Calculated properties

## Rb₅O₂ (No. 15)
r2SCAN+rVV10 results
density: 2.72 g/cc
signed distance to the hull of all other phases (positive above): 58 meV atom⁻¹
atomization energy per atom: 2.32 eV/atom
DOS at EF: 0.17 per eV per atom

## Cd5Al2Te8 (I-4m2), (112) surface
r2SCAN+rVV10 results
E_surf: 0.38 J m⁻²

## Fe₄Co (No. 139), (103)-oriented surface
r²SCAN results
E_surf: 2.71 J m⁻²

## AuI (No. 138)
r2SCAN+D4 results
V/N: 32.8 A^3/atom
experimental value: volume = 32.48 Å³/atom (diffraction)

## MgPtSi (No. 62)
r²SCAN results
density: 8.56 g/cc
signed distance to the hull of all other phases (positive above): 2 meV atom⁻¹
atomization energy per atom: 4.79 eV/atom
DOS at EF: 0.27 per eV per atom

## trigonal Mg₃Bi₂
r²SCAN results
modulus of rigidity (G): 17 GPa
Young's modulus (Y): 45 GPa
experimental value: shear modulus = 13.4 GPa (resonant ultrasound spectroscopy), Young's modulus = 36 GPa (by resonant ultrasound spectroscopy)

## Cd7ZnTe8 (F-43m)
r2SCAN+rVV10 results
modulus of rigidity (G): 15 GPa
Young's modulus (Y): 39 GPa

## HeSc₃₂N₃₂ (No. 215), NM calculation
r²SCAN results
V/N: 11.3 A^3/atom

## Fe2GaO2(BO3) (Pbam)
r2SCAN+U results
remark: the magnetic order is undecided
net magnetization: 0.44 μB per atom

## half-Heusler LiMgAs
HSE results
theoretical smallest direct band-gap energy Eg,dir: 2.50 eV
theoretical band gap in the presence of spin-orbit coupling: 1.84 eV
density: 3.01 g/cc
signed distance to the hull of all other phases (positive above): -85 meV atom⁻¹

## Pt₃ZnB (No. 166)
r²SCAN results
V/N: 14.2 A^3/atom

## ZnTeF₆ (No. 148)
HSE results
theoretical bandgap: 4.97 eV

## Cd₃Se₂S (No. 9)
DD-r2SCANH with spin-orbit coupling results
theoretical bandgap: 1.95 eV

## CsVOF₃ (No. 55), (110)-oriented surface
HSE06, as a correction to r2SCAN+rVV10 results
ionisation potential at the HSE06 level: 6.78 eV
EA (HSE06, most stable surface): 2.45 eV

## CoNi8 (I4/mmm), (211) surface
r2SCAN+rVV10 results
E_surf: 2.87 J m⁻²

## La₃Ni₂Si₃ (No. 63)
r²SCAN results
compression modulus: 65 GPa

## Zr₅Se₂S₄ (No. 12), (101̄)-oriented surface
the study of adsorption in HSE06 (starting from r2SCAN's structures) results
hydrogen adsorption energy calculated with the HSE06 hybrid functional: -0.02 eV
nitrogen adsorption energy calculated with the HSE06 hybrid functional: 0.37 eV
HSE06 adsorption energy difference ΔE_H* − ΔE_N*: -0.39 eV

## BaAlGeH (P3m1)
r²SCAN results
E_form: -0.64 eV/atom

## TaV5C3 (C2/m)
r²SCAN results
equilibrium crystal shape (ECS) elongation: 1.02
Wulff shape flatness: 1.08
average surface energy γ_avg of the Wulff particle: 2.89 J m⁻²
energy of formation of a 5 nm nanocrystal: -0.222 eV/atom
ECS sphericity: 0.96

## Sc3CuO (Cmcm), (130) surface
r²SCAN results
E_surf: 1.30 J m⁻²

## Ti₄ZnGa₃ (No. 69), (102)-oriented surface
r²SCAN results
work function Φ: 4.15 eV

## C5H9ON (P21/c)
r2SCAN+rVV10 results
compression modulus: 14 GPa

## CaZn₂Si₂ (No. 12), (111)-oriented surface
r2SCAN+rVV10 results
E_surf: 0.88 J m⁻²

## Zr₃Ag₄Zn₂ (No. 66)
r²SCAN results
compression modulus: 113 GPa